formula, space group, case, functional, result, measured
CuPt-ordered In0.5Ga0.5Sb, -, "(11-20) face, d_slab = 8.9 Å", DFT-LDA, VBM depth below vacuum 4.72 eV, -
tetragonal tungsten silicide, I4/mmm, "(001) face, d_slab = 15.6 Å", DFT-LDA, surface energy per unit area 2.85 J m⁻², -
Hf5C2N3, R-3m, "(100) face, d_slab = 11.1 Å", DFT (PBE), mean distance to the closest neighbouring atom 2.179 Å; geometric slab thickness excluding atomic radii 10.17 Å; shortest interatomic distance d_min 2.001 Å, -
Mg4Cr4P4BrCl3, Imm2, -, SevenNet-l3i5 (machine-learned potential), V/N 23.6 Å³/atom, -
germanium(II) telluride, -, "slab cut parallel to the (11-20) plane, ~8 Å thick, outermost Ge replaced by Sn", r2SCAN+rVV10, CBM depth below vacuum 3.89 eV, -
diarsenic triselenide, P2_1/c, -, PBE+D3, formation energy from the elements -0.10 eV atom⁻¹, "formation enthalpy -85.9 kJ/mol (at 298 K, by fluorine combustion calorimetry)"
CoNiCu, C2/m, "(100) surface, 6.1 Å film", PET-OMat-S (machine-learned potential), surface energy per unit area 2.23 J m⁻², -
FeB-type hafnium monosilicide, -, "(001) face, d_slab = 7.9 Å", revPBE, E_vac − EF 3.92 eV, -